CdAu2Ca (110) surface (#225), t_film = 4.9 Å by r2SCAN -> work function φ 3.26 eV
MoTiSe4, free-standing 2D crystal by PBE -> work function φ 5.58 eV
Sb, thin (0001)-oriented layer, thickness ≈ 15 Å, Bi substituted for the outermost Sb by LDA -> work function φ 4.12 eV
epsilon-FeSi (001) surface (#198), t_film = 8.8 Å by LDA (remark: doubtful) -> work function φ 4.86 eV
TiZrHfN3 (010) surface (#44), t_film = 9.0 Å by r2SCAN -> work function φ 2.16 eV
graphite (C) (#194), free-standing 2D crystal, 1-layer by LDA (remark: doubtful) -> work function φ 4.48 eV; vs observed: C (graphene monolayer, P63/mmc): work function = 4.4 eV (monolayer, UPS)
Al4Ni3 (001) surface (#12), t_film = 4.6 Å by PBE -> work function φ 4.33 eV
NaO2 (010) surface (#58), t_film = 8.3 Å by r2SCAN -> work function φ 5.10 eV
ZrS (10-10) surface (#194), t_film = 5.8 Å by LDA -> work function φ 3.87 eV
RuO2 (001) surface (#136), t_film = 4.6 Å by vdW-DF-C09 -> work function φ 4.40 eV; vs observed: RuO2 (tetragonal, P42/mnm): work function = 5.2 eV
Tc2NbTa (110) surface (#225), t_film = 4.5 Å by PBE -> work function φ 4.41 eV
1T-NbSe2 (#164), free-standing 2D crystal, 4-layer-thick film by PBE -> work function φ 4.97 eV; vs observed: NbSe2 (P63/mmc): work function = 5.9 eV
TiHfN2 (010) surface (#59), t_film = 4.4 Å by PBE -> work function φ 2.06 eV
Pd2Pt3 (001) surface (#12), t_film = 4.4 Å by WC -> work function φ 4.98 eV
CsCl-type PbLi (110) surface, t_film = 12.4 Å by PBE -> work function φ 3.69 eV
CdZnO2 (Pmn21), (010) surface, 6.1 Å film by LDA -> work function φ 6.00 eV
α′-InAg3 (111) surface (#221), t_film = 4.9 Å by PBE+D3(BJ) -> work function φ 4.20 eV
GaZnPtSr (11-20) surface (#160), t_film = 8.7 Å by PBEsol -> work function φ 3.57 eV
ScGe (001) surface (#63), t_film = 9.3 Å by PBEsol -> work function φ 3.79 eV
HfZrSn2Te8, sheet by PBEsol -> work function φ 5.18 eV
PtNiGeSi (P4mm), (110) surface, 4.8 Å film by PBE -> work function φ 4.75 eV
YCI, N_C center in a sheet, 25% N-doped by PBEsol (remark: doubtful) -> work function φ 4.27 eV
VCo2Si (Fm-3m), (110) surface, 8.0 Å film by RPBE -> work function φ 4.27 eV
ε-Ag3Sn (Pmmn), (100) surface, 4.8 Å film by PBEsol (remark: doubtful) -> work function φ 4.50 eV
VTiGe2Si2 (110) surface (#22), t_film = 4.2 Å by PBE -> work function φ 4.54 eV
inverse Heusler CoMn2Si (110) surface, t_film = 7.9 Å by PBE (remark: doubtful) -> work function φ 4.66 eV
TaSi3C4 (11-20) surface (#156), t_film = 7.8 Å by r2SCAN -> work function φ 4.25 eV
SnCuO2 (100) surface (#129), t_film = 3.8 Å by PBEsol -> work function φ 4.48 eV
LuGa3 (Pm-3m), (111) surface, 9.6 Å film by PBEsol -> work function φ 4.17 eV
CoNiAl2, (110) film, about 10 Å thick by LDA (remark: doubtful) -> work function φ 5.02 eV
TiO2, thin (100)-oriented layer, thickness ≈ 14 Å, S substituted for the outermost O by PBEsol -> work function φ 6.14 eV
YBr (P-3m1), sheet, 2 layers by vdW-DF -> work function φ 4.44 eV